Calculated properties

Experiment gives TlSe (I4/mcm) a hole mass of 0.6 m_e (conductivity and Hall effect) and a hole mass of 0.6 m_e (tetragonal, density-of-states). When tetragonal TlSe in I4/mcm is calculated with r2SCAN+rVV10, the hole mass (in the ab plane) is 0.35 m_e and the hole mass (along c) is 0.99 m_e.
When Li3TaO4 in P2/c is calculated with r²SCAN, the hole mass (at 17° from c) is 2.5 m_e, the hole mass (along b) is 5.9 m_e and the hole mass (at 17° from the normal to the bc plane) is 8.9 m_e.
We ran r2SCAN+U+rVV10 on CoPdCl4 in C2/c and found that its electrons per atom (filled shells, Co 3d) is 7.2, its band centre from the valence band top (filled shells, Co 3d) is -3.62 eV, its electrons per atom (filled shells, Pd 4d) is 8.8, its band centre from the valence band top (filled shells, Pd 4d) is -1.78 eV, its electrons per atom (filled shells, Cl 3p) is 5.4 and its band centre from the valence band top (filled shells, Cl 3p) is -3.03 eV.
When LiBa2GaO4 in P21/m is calculated with r²SCAN, the energy of formation is -2.6 eV/atom.